Calculated properties

crystal & symmetry & case & measured & functional & remark & result \\
\hline
Mo(N3)3 & Pm-3m & u: 3.5, j: 0.2, double counting: following, bands: r2scan, kelvin: 600 & - & r2SCAN+DMFT at 600 K with U = 3.5 eV and J = 0.2 eV, paramagnetic & - & energy gap from paramagnetic DMFT 0.0 eV; m*/m_band (DMFT) 1.20; Sommerfeld coefficient γ per formula unit from DMFT 10.2 mJ/(mol K²); largest long-time local moment (z component, paramagnetic DMFT) 0.33 μB; largest single-axis instantaneous local moment from dynamical mean-field theory 1.65 μB \\
hexagonal palladium gallium antimonide (Pd₆GaSb₂) & P-62m, hexagonal & - & - & DFT-r2SCAN & - & bulk modulus 145 GPa \\
CuBi & P3 & - & - & DFT (LDA) & - & enthalpy of formation 0.10 eV per atom \\
orthorhombic gadolinium scandium oxide (GdScO₃) & Pnma, orthorhombic & - & - & DFT-r2SCAN & - & enthalpy of formation -3.80 eV per atom \\
monoclinic lead magnesium iridium oxide (Pb₂MgIrO₆) & C2/m, monoclinic & - & - & DFT-r2SCAN & - & enthalpy of formation -1.44 eV per atom \\
ZrSi2-type HfSi₂ & - & - & volume 16.23 Å³/atom (diffraction) & DFT-r2SCAN & - & volume 16.2 Å³ per atom \\
monoclinic Fe(CH₆N₃)₂(SO₄)₂F & C2/c, monoclinic & - & - & r2SCAN+rVV10 & - & ρ_calc 2.15 g/cc; decomposition energy ΔEd (compound minus competing phases) 30 meV/atom; E_coh 4.24 eV per atom \\
tetragonal vanadium phosphide (VP) & I4₁md, tetragonal & (114) slab & - & DFT-r2SCAN & - & γ_surf 2.22 J m⁻² \\
hexagonal YPtAl intermetallic & P-6m2, hexagonal & (10-11) slab & - & DFT-r2SCAN & - & γ_surf 1.16 J m⁻² \\
monoclinic Ce₄Os₃ intermetallic & C2/m, monoclinic & - & - & DFT-r2SCAN & - & G 12 GPa; modulus of elasticity in tension 36 GPa \\
Be4Ga2Ge3SiN10 & C2 & (111) surface & - & DFT-r2SCAN & may be polar & γ_surf 2.53 J m⁻² \\
orthorhombic CaMg₃Nb₅ intermetallic & Pmma, orthorhombic & - & - & DFT-r2SCAN & - & net magnetization 0.00 μ_B/atom \\
monoclinic silver copper oxide (Ag₃Cu₄O₈) & C2/m, monoclinic & - & - & DFT-r2SCAN & - & ρ_calc 6.50 g/cc; decomposition energy ΔEd (compound minus competing phases) 63 meV/atom; E_coh 3.58 eV per atom; density of states at the Fermi energy 0.41 per eV per atom \\
SrZr(BO3)2 & R-3 & - & - & DFT-r2SCAN & - & volume 12.2 Å³ per atom \\
trigonal Sc(IO₃)(SeO₄) & P3, trigonal & - & - & DFT-r2SCAN & - & net magnetization 0.00 μ_B/atom \\
orthorhombic magnesium neptunium ruthenium oxide (MgNpRuO₆) & Pmmn, orthorhombic & - & - & DFT-r2SCAN & - & volume 11.7 Å³ per atom \\